{"formula": "WTa3In3KO12", "sg": "Cm", "xc": "DFT (r2SCAN)", "formation energy [eV/atom]": -2.40}
{"formula": "CdZnSnGeN4", "sg": "Pc", "xc": "r2SCAN+rVV10", "formation energy [eV/atom]": -0.16}
{"formula": "CsGa4O(OH)3F8", "sg": "P1", "xc": "DFT (r2SCAN)", "formation energy [eV/atom]": -2.35}
{"formula": "LaHfNbO6", "sg": "Pna21", "xc": "hybrid DFT (HSE06)", "formation energy [eV/atom]": -3.38}
{"formula": "D019 GaTi3", "sg": "P63/mmc", "xc": "DFT (r2SCAN)", "formation energy [eV/atom]": -0.35}
{"formula": "OsSn16Ti7O48", "sg": "Cmmm", "xc": "hybrid DFT (HSE06)", "formation energy [eV/atom]": -2.06}
{"formula": "ZnNi9La4CsGe10", "sg": "Cc", "xc": "DFT (r2SCAN)", "formation energy [eV/atom]": -0.59}
{"formula": "Au2Ir2Cr3", "sg": "P4/mmm", "xc": "DFT (r2SCAN)", "formation energy [eV/atom]": -0.15}
{"formula": "FeSi7H6", "sg": "P-43m", "xc": "DFT (r2SCAN)", "formation energy [eV/atom]": 0.10}
{"formula": "SrO", "sg": "P-3m1", "xc": "revTPSS", "formation energy [eV/atom]": -2.75, "measured": "SrO (NaCl type, Fm-3m): formation enthalpy = -592 kJ/mol, or -3.068 eV/atom (298 K)"}
{"formula": "SnCoHo", "sg": "Pnma", "xc": "DFT (r2SCAN)", "formation energy [eV/atom]": -0.51}
{"formula": "SrSO4", "sg": "P21/c", "xc": "HSEsol", "formation energy [eV/atom]": -2.42, "measured": "SrSO4 (Pnma): formation enthalpy = -1444.7 kJ/mol, or -2.4956 eV/atom (298 K)"}
{"formula": "In2Se3", "sg": "R3m", "xc": "rev-vdW-DF2", "formation energy [eV/atom]": -0.49, "measured": "formation enthalpy = -275.8 kJ/mol (recommended value from an assessment of experiments)"}
{"formula": "BiAuBa", "sg": "P63/mmc", "xc": "r2SCAN+rVV10", "formation energy [eV/atom]": -0.92}
{"formula": "TiNi8Zn3", "sg": "Pmma", "xc": "DFT (r2SCAN)", "formation energy [eV/atom]": -0.23}
{"formula": "x-Ca2SiO4", "sg": "P21/c", "xc": "DFT (r2SCAN)", "formation energy [eV/atom]": -3.31, "measured": "Ca2SiO4 (β, P21/c): formation enthalpy = -2308.5 kJ/mol (298 K)"}